KYHg₂Cl₈ [Cm, no. 8] / PBEsol / m_h* (harmonic average over directions): 5.629 mₑ
ordered Mg₀.₅Zn₀.₅O [R3m, no. 160], under biaxial strain of +1.2% in the (0001) plane / r2SCAN / lattice strain Δd/d_0 of the (0001) planes: -0.857 %
CdSnSbBi [R3m, no. 160], under biaxial strain of +0.75% in the (0001) plane / PBEsol / cell parameter a: 4.727 angstrom / c: 22.28 angstrom / D_calc: 6.492 g/cm^3 / avg. NN distance r_NN: 2.828 angstrom / shortest Cd nearest-neighbour distance: 2.755 angstrom / longest center-to-vertex distance in the Cd coordination polyhedron: 3.013 angstrom
BaCdAs₂O₇ [P1̄, no. 2], under biaxial strain of -1.5% in the (001) plane / HSE06@PBE / calculated minimum vertical band gap: 4.483 eV
ceria (ceric oxide) [Fm3̄m, no. 225] / HSE06 / calculated E_g: 3.53 eV [measured: band gap = 3.23 eV (fluorite, diffuse reflectance)]
Ba₂NdNbO₆ (barium neodymium niobate) [C2/m, no. 12] / PBE / formation energy per atom: -3.03 eV/atom
MgZn₂O₃ [R3, no. 146], pressure: 10 GPa / HSE06@PBE / calculated E_g: 3.53 eV [measured: MgZn2O3 (alloy, P63mc): band gap = 3.99 eV (film, optical transmission)]
HfGe₂SiO₈ [Cmmm, no. 65] / GLLB-SC / m_e*: 0.37 mₑ
MgSnO₂ [P2₁/m, no. 11], ε_[010] = +1%, uniaxial / revPBE+D3(BJ) / calculated minimum vertical band gap: 2.328 eV
ordered Sn₀.₂Si₀.₈C [I4̄, no. 82] / SevenNet-l3i5 (machine-learned potential) / lowest zone-centre optic mode frequency (negative when imaginary): 199.1 cm^-1
Cu₂O (red copper oxide) [Pn3̄m, no. 224], under biaxial strain of +2.4% in the (110) plane / PBE0 / calculated minimum vertical band gap: 2.725 eV [measured: unstrained Cu2O (Pn-3m): band gap = 2.0 eV (bulk)]
CrGa₄ [C2/m, no. 12], biaxially strained by +2% in the (001) plane, cell otherwise fixed / PBEsol / calculated E_g: 0.00 eV
VNbS₄ [P6̄m2, no. 187], under biaxial strain of -1.2% in the (0001) plane / LDA / density of states within about 0.2 eV of the Fermi energy: 0.884 states/eV per atom / spin polarisation in the vicinity of the Fermi level: -9.53 % / highest spin magnetic moment among all atomic sites: 0.388 μ_B
AuCu₅I₆ [P3m1, no. 156] / MACE-MPA-0 (machine-learned potential) / lowest zone-centre optic mode frequency (negative when imaginary): 14.51 cm^-1
Sb (elemental antimony) [P6₃/mmc, no. 194] / r2SCAN / D_calc: 6.803 g/cm^3 / avg. NN distance r_NN: 3.122 angstrom / cell parameter a: 4.120 angstrom / c: 4.043 angstrom / shortest distance between antimony and a neighbouring atom: 3.122 angstrom [measured: a = 3.33, c = 5.23 Å (diffraction); Sb (α (rhombohedral), R-3m): density = 6.697 g/cm³ (299 K)]
ordered Sr₀.₅Ba₀.₅ZrO₃ [P4/mmm, no. 123] / PBE / formation energy per atom: -3.28 eV/atom
InBCO, 2D sheet / PBE (remark: doubtful) / ionization potential: 7.69 eV
K₂HgTiTe₄ [I4̄2m, no. 121], under biaxial strain of -1.5% in the (001) plane / PBE (remark: without LO-TO splitting) / maximum zone-center phonon frequency (no LO-TO splitting): 253 cm^-1
CdZnHf4O10 [Amm2] / PBEsol / calculated E_g: 3.56 eV
Si₆CGe₅ [P3m1, no. 156], under biaxial strain of +1.6% in the (0001) plane / GFN1-xTB (tight binding) / volume: 21.4 Å^3/atom
Hf₂TiO₆ [P3̄m1, no. 164] / PBE (remark: doubtful: it includes the strain energy of another functional's geometry) / formation energy per atom: -3.18 eV/atom
NbMo₃S₈ [Pmm2, no. 25] / PBE+D3(BJ) / volume: 17.5 Å^3/atom
BiSbAs2O10 [P-1], +2% biaxial strain in the (100) plane / LAK / calculated minimum vertical band gap: 1.238 eV
Au₂AgSb [P6̄m2, no. 187] / SevenNet-l3i5 (machine-learned potential) / K_0: 89 GPa